How well do first-principles methods describe orthorhombic langbeinite-type K2Cd2(SO4)3?

Volume
- calculated, r2SCAN meta-GGA: 14.08 Å³/atom
- lab: 14.04 Å³/atom (diffraction)

Density
- calculated, r2SCAN meta-GGA: 3.67 g/cm³
- lab: 3.7 g/cm³ (orthorhombic, single crystal)